crystal & symmetry & functional & result & observed \\
\hline
RaRuCl6 & C2/c & r2SCAN+rVV10 & hole mass (along c) 2.5 m_e; hole mass (along b) 4.8 m_e & - \\
C5H3CuN5O2 & C2/c & r2SCAN+rVV10 & hole mass (along a) 7.3 m_e & - \\
Fr2CdBr2Cl2 & I4/mmm & r2SCAN+rVV10 & hole mass (in the ab plane) 2.9 m_e; hole mass (along c) 8.5 m_e & - \\
Sr2BiInTe5 & Cmc21 & r2SCAN+rVV10 & hole mass (along c) 0.33 m_e; hole mass (along a) 0.33 m_e; hole mass (along b) 45 m_e & - \\
C$_{15}$H$_{24}$CrN$_3$ & R3, no. 146 & r2SCAN+rVV10 & hole mass (along c) 18 m_e & - \\
Cs$_2$Sc$_2$NpTe$_6$ & C2/m, no. 12 & r2SCAN+rVV10 & hole mass (along a) 0.60 m_e; hole mass (along b) 0.83 m_e & - \\
ZrS3 & Cmcm & r2SCAN+rVV10 & hole mass (along c) 0.89 m_e; hole mass (along a) 2.8 m_e & ZrS3 (P21/m): hole mass = 0.49 m_e (along a, nano-ARPES), hole mass = 0.87 m_e (along b, nano-ARPES) \\
Sr$_2$Ca$_2$Bi$_2$O & I4/mmm, no. 139 & r2SCAN+rVV10 & hole mass (in the ab plane) 0.24 m_e; hole mass (along c) 2.0 m_e & - \\